In2VAsO8 in I-4 was studied in DFT-PBEsol, where its absorption edge at α = 10 μm⁻¹ equals 2.954 eV, its reflectivity at 589 nm equals 19.91 %, its real refractive index (589 nm) equals 2.612, its imaginary refractive index (589 nm) equals 0.000, its real refractive index (193 nm) equals 2.244 and its imaginary refractive index (193 nm) equals 1.510.
Sc4Co3 in R-3m was studied in DFT-PBEsol, where its cell volume per atom equals 16.3 A^3/atom.
Within rVV10, indium monoselenide (InSe) in C2/m ((100)-plane biaxial strain: -1%) (remark: doubtful: it relaxed to a cell whose proportions differ from the given one's by over 8%) is found to have a hole conductivity effective mass (directional harmonic mean) of 0.245 m_e, a strain energy E_s of 0.920 meV/atom and an average of the two in-plane principal stresses (tension taken as positive) of -0.537 GPa. In the lab, unstrained InSe (hexagonal) shows a hole mass of 0.5 m_e (in the basal plane).
Within DFT-PBEsol, BaLaAgS3 in Cmcm is found to have a cell volume per atom of 25.1 A^3/atom.
Within PET-OMat-S (machine-learned potential), LiAlSiGeO6 in P2 ((010)-plane biaxial strain: +0.5%) is found to have a strain energy E_s of 0.234 meV/atom and an average of the two in-plane principal stresses (tension taken as positive) of 0.541 GPa.
Ta2Nb2SiC2 in R3m ((0001)-plane biaxial strain: -1.2%) was studied in PET-OMat-S (machine-learned potential), where its strain energy E_s equals 3.663 meV/atom and its average of the two in-plane principal stresses (tension taken as positive) equals -3.537 GPa.
Be4CdSe5 in P3m1 was studied in DFT-PBEsol, where its hole conductivity effective mass (directional harmonic mean) equals 0.527 m_e.
CaOsN3 in Cmcm was studied in DFT-PBEsol, where its cell volume per atom equals 13.4 A^3/atom.
LiCa4TaNb2O12 in I4/mmm was studied in hybrid DFT (HSE06), where its cell volume per atom equals 12.4 A^3/atom.
Within DFT-PBEsol, Ba2GaNbO6 in P4/mmm (-0.8% axial strain in the [100] direction) (remark: doubtful) is found to have a hole conductivity effective mass (directional harmonic mean) of 1.462 m_e.
Within DFT (r2SCAN), Pd3Co in P6_3/mmc ((0001)-plane biaxial strain: -0.75%) is found to have a mean density of states in a window of roughly ±0.2 eV centred on E_F of 1.014 states/eV per atom, a DOS spin polarization near E_F of -72.76 % and a highest spin moment of any atom of 2.274 μ_B. In the lab, unstrained Pd3Co (alloy, Fm-3m) shows an ordered moment of 2 μB (for Co, neutron diffuse scattering).
Within CAM-B3LYP, Cs2PdTe2 in Immm is found to have a theoretical E_g (direct) of 4.996 eV.
Within DFT (r2SCAN), Zn3Hg3Se5Te in C2/m is found to have an enthalpy of formation of -0.24 eV per atom.
SrPdF6 in R-3 was studied in DFT-PBEsol, where its bulk modulus K equals 16 GPa.
GeH2I2 in C2/m was studied in r²SCANh+SOC, where its theoretical E_g (direct) equals 3.074 eV.
Within r²SCAN+rVV10, Ni2Cu2Al3 in I4mm (+1.2% biaxial strain in the (001) plane) is found to have a mean density of states in a window of roughly ±0.2 eV centred on E_F of 0.325 states/eV per atom, a strain energy E_s of 1.095 meV/atom and an average of the two in-plane principal stresses (tension taken as positive) of 1.595 GPa.